DFT results

Task: estimate the PBEsol result for a 2D form of ZrS2 (uniaxial strain εyy = +2.4%, y in-plane and ⊥ shortest lattice vector) (remark: without LO-TO splitting).
Answer: highest zone-center phonon 335 cm-1

Q: What does PBE give for Sn3Au [Pm-3m]?
A: The formation energy is 0.03 eV/atom.

Q: What does WC give for Al2FeLaO6 [Fm-3m] (remark: not the ground state)?
A: The magnetic moment is 0.50 μB/atom.

Task: estimate the PBEsol result for TiNbTaN3 [Amm2].
Answer: density of states within about 0.2 eV of the Fermi level 0.484 states/eV per atom

Task: estimate the BLYP result for HfTiO4 [I41md] (at 15 GPa).
Answer: calculated smallest direct gap 2.487 eV

Q: What does PBE give for AgAuCd2 [Fm-3m] (at the lattice parameters of Mg2AuAg)?
A: The lowest optical phonon at the zone centre (negative if imaginary) is 89.42 cm⁻¹.

Task: estimate the PBEsol result for Al2PAs [P-4m2].
Answer: density 3.065 g/cm³, mean distance to the nearest neighbour 2.400 Å, lattice constant a 3.943 Å, lattice constant c 5.572 Å and mean distance from the Al site to its 4 nearest neighbours 2.414 Å

Q: What does LDA give for Hg3Zn2Se2Te3 [R3m] (remark: doubtful: it includes the strain energy of another functional's geometry)?
A: The formation energy is -0.24 eV/atom.

Q: What does PET-OMat-S (machine-learned potential) give for Ni2Pt5CoFe2 [P4mm] (biaxially strained by +0.5% in the (100) plane)?
A: The volume is 13.7 Å³/atom.

Q: What does PBE give for TiHfC2 [Cm]?
A: The calculated band gap is 0.00 eV.

Q: What does PET-OMat-S (machine-learned potential) give for a 2D form of H2CdO2 (-2% in-plane biaxial strain) (remark: without LO-TO splitting)?
A: The highest zone-center phonon is 3798 cm-1.

Task: estimate the PBEsol result for WSnO5 [Pm] (-1.2% [100] uniaxial strain).
Answer: longest distance from Sn to its first shell of neighbours 2.157 Å and mean transverse strain 0.173 %

Q: What does PBE give for Hf2NiGa8 [P4/mmm]?
A: The magnetic moment is 0.00 μB/atom.

Task: estimate the PET-OMAD-S (machine-learned potential) result for MoNbHf2N4 [P-6m2] (remark: without LO-TO splitting).
Answer: highest zone-center phonon 618 cm-1

Q: What does r2SCAN give for Fe2BaP2 [I4/mmm]?
A: The volume is 17.9 Å³/atom.
Measurements on it find a volume of 18.35 Å³/atom (diffraction).

Q: What does PBEsol give for hexagonal perovskite NiRbCl3 (biaxially strained by -3% in the (0001) plane) (remark: without LO-TO splitting)?
A: The highest zone-center phonon is 302 cm-1.

Q: What does PBEsol give for Ca2FeNiO6 [P4/mmm]?
A: The magnetic moment is 0.36 μB/atom.

Task: estimate the PBE+D3(BJ) result for zinc-blende GaP [F-43m] (+4.5% shear strain between [110] and [001]) (remark: without LO-TO splitting).
Answer: highest zone-center phonon 369 cm-1
As measured, unstrained GaP (zincblende, F-43m) has a highest zone-centre phonon of 365 cm⁻¹ (quoted experimental phonon frequency).

Q: What does PBEsol give for tetragonal SrTiO3 [I4/mcm] (+1.5% biaxial strain in the (001) plane) (remark: without LO-TO splitting)?
A: The highest zone-center phonon is 807 cm-1.
Experimentally, unstrained SrTiO3 (cubic perovskite, Pm-3m) has a highest zone-centre phonon of 546 cm⁻¹ (earlier experimental reports).

Task: estimate the r2SCAN result for NbTa5N6 [Cm].
Answer: volume 11.4 Å³/atom

Q: What does HSE06@PBE give for BaHgF4 [R-3m] (on the lattice of BaCdF4)?
A: The calculated smallest direct gap is 4.543 eV.

Q: What does PBE give for Mg2AuCu3 [R-3m]?
A: The density of states within about 0.2 eV of the Fermi level is 0.425 states/eV per atom.

Task: estimate the PBE result for a 2D form of Zn2NCl.
Answer: lattice constant a 3.473 Å, mean distance to the nearest neighbour 2.069 Å and height between the outermost atoms 3.538 Å

Task: estimate the SevenNet-0 (machine-learned potential) result for AlGaO3 [Imma].
Answer: shear modulus (Hill average) 102.4 GPa and Young's modulus (Hill average) 263.6 GPa

Q: What does PBEsol give for a 2D form of GeSb2Te4?
A: The mean in-plane Young's modulus of the sheet is 87.90 N/m.

Task: estimate the PET-OMat-S (machine-learned potential) result for CoPt2PdSi4 [Pm] (+2% biaxial strain in the (100) plane).
Answer: volume 14.7 Å³/atom

Task: estimate the rigid-ion Morse (force field) result for TiCu2MgO4 [P-6m2].
Answer: shear modulus (Hill average) 51.22 GPa, Young's modulus (Hill average) 138.2 GPa, elastic constant C11 207.7 GPa, elastic constant C12 156.9 GPa, elastic constant C13 96.17 GPa and elastic constant C33 264.3 GPa

Q: What does PBEsol give for Sn2NCl [P-4m2]?
A: The density of states within about 0.2 eV of the Fermi level is 0.293 states/eV per atom and the mean Fermi velocity is 4.187 10⁵ m/s.

Task: estimate the rev-vdW-DF2 result for MoRu [P-6m2] (at 5 GPa).
Answer: volume 14.5 Å³/atom

Task: estimate the PBE+D3(BJ) result for zinc blende GaAs ((001) plane strained biaxially by +3%, remaining dimensions unchanged).
Answer: energy relative to the unstrained cell 18.35 meV/atom and mean in-plane stress, positive in tension 3.925 GPa

Task: estimate the PBE result for WTiN2 [R-3m] (under 6 GPa).
Answer: lattice constant a 2.988 Å, lattice constant c 15.07 Å, density 11.10 g/cm³, mean distance to the nearest neighbour 2.117 Å, shortest distance from Ti to its first shell of neighbours 2.100 Å and longest distance from Ti to its first shell of neighbours 2.100 Å

Q: What does PBE give for a sheet of MoTe2 (+1% biaxial strain in its plane)?
A: The electron effective mass is 0.52 m_e.